Within SevenNet-l3i5 (machine-learned potential), α-manganous sulfide (space group Fm3̄m, #225) (at 3 GPa) (remark: not the ground state) is found to have a cell volume per atom of 15.9 Å3/atom. As measured, MnS (Fm-3m) at ambient pressure has a volume of 17.82 Å³/atom (diffraction).
Within PBEsol, GaAlP₂ (space group F4̄3m, #216) is found to have a cell volume per atom of 20.3 Å3/atom.
GdNdPb9 (space group Pmmn) was studied in PBE+U, where its cell volume per atom equals 32.8 Å3/atom.
Within PW91, Zr4CdAlC2 (space group P-6m2) is found to have a cell volume per atom of 17.8 Å3/atom.
AgCu₃O₂ (space group R3̄m, #166) was studied in SevenNet-l3i5 (machine-learned potential) (remark: doubtful: it relaxed to a cell whose proportions differ from the given one's by over 8%), where its cell volume per atom equals 14.5 Å3/atom.
Within PBEsol, MnFeGe (space group P6₃/mmc, #194) (biaxial ε_∥ = +1%, (0001) plane) is found to have a cell volume per atom of 11.9 Å3/atom.
Within rev-vdW-DF2, Ga₂PCl (space group P6̄m2, #187) is found to have a cell volume per atom of 28.8 Å3/atom.
Within rigid-ion Morse (force field), SrCaO₂ (space group R3̄m, #166) (uniaxially strained by -2.4% along [0001]) is found to have a cell volume per atom of 15.1 Å3/atom.
LiBiWO₆ (space group Imma, #74) was studied in PBEsol, where its cell volume per atom equals 15.9 Å3/atom.
Within MACE-MPA-0 (machine-learned potential), MgZnSiO4 (space group Imma) (+1.6% biaxial strain in the (001) plane) is found to have a cell volume per atom of 10.3 Å3/atom.
Within PET-OMAD-S (machine-learned potential), MgW (space group Cmmm, #65) (biaxial ε_∥ = +0.75%, (001) plane) is found to have a cell volume per atom of 16.8 Å3/atom. As measured, unstrained MgW (P2/c) has a volume of 32.58 Å³/atom (diffraction).
Within LDA, AlB3P4 (space group Amm2) is found to have a cell volume per atom of 16.9 Å3/atom.
In₃AlO₆ (space group R3̄, #148) (ordering with R3 symmetry, 12% of pairs unlike) was studied in PBEsol, where its cell volume per atom equals 11.7 Å3/atom.
titanium(IV) oxide-II (biaxial ε_∥ = +1.5%, (100) plane) was studied in GFN1-xTB (tight binding), where its cell volume per atom equals 9.3 Å3/atom. Experiment gives unstrained TiO2 (P42/mnm) a volume of 10.40 Å³/atom (diffraction).
B31 nickel monosilicide was studied in LDA, where its cell volume per atom equals 11.5 Å3/atom. In the lab, it shows a volume of 12.15 Å³/atom (diffraction).
ThRu₂Ge₂ (space group I4/mmm, #139) (uniaxially strained by -0.8% along [110]) was studied in PET-OMat-S (machine-learned potential), where its cell volume per atom equals 18.4 Å3/atom.